With r²SCAN+D4, we obtain for C₈H₇NS₂ (P2₁) a calculated band gap of 1.43 eV.
With HSEsol, we obtain for Ta₃Co₇NiAl (P3m1) (remark: doubtful: the cell isn't fully relaxed) a calculated band gap of 0.00 eV.
With HSE06+D3, we obtain for C₇H₈S (P2₁) (under 2 GPa pressure) a calculated band gap of 4.61 eV.
With DD-RSH-CAM, we obtain for davemaoite (CaSiO₃) (Pm3̄m) (under uniaxial strain of -4.5% in the [001] direction, other dimensions fixed) a calculated band gap of 8.20 eV.
Calculations on RuNi₃ (Pm3̄m) with DFT (LDA) yield a calculated band gap of 0.00 eV.
In experiments on unstrained Pt (Fm-3m), the band gap is 0 eV (a metal, no gap). With DFT-HSE06, we obtain for Pt (Fm-3m) (-1.2% uniaxial strain along [001]) a calculated band gap of 0.00 eV.
In the lab, BiNbO4 (Pnna) shows a band gap of 3.08 eV (powder, diffuse reflectance). Calculations on BiNbO₄ (Cmc2₁) with DFT-PBEsol yield a calculated band gap of 2.28 eV.
Calculations on ordered AlP₀.₂₅As₀.₂₅Sb₀.₅ (Cm) ([001] axis strained uniaxially by -3%) with DFT-HSE06 yield a calculated band gap of 1.48 eV.
Calculations on CsSbN₂ (Fd3̄m) with DFT-r2SCAN yield a calculated band gap of 0.43 eV.
Calculations on ordered ZnGa₀.₅In₀.₅ (Pmma) (in the unit cell of Zn₂GaAl) with HISS yield a calculated band gap of 0.00 eV.
Calculations on Al8PAs5Sb2 (R3m) (-1% biaxial strain in the (11-20) plane) with r²SCAN+D3(BJ) yield a calculated band gap of 0.61 eV.
With DFT-PBEsol, we obtain for Cu3As2O8 (P-1) (-2.25% uniaxial strain along [100]) (remark: not the ground state) a calculated band gap of 0.00 eV.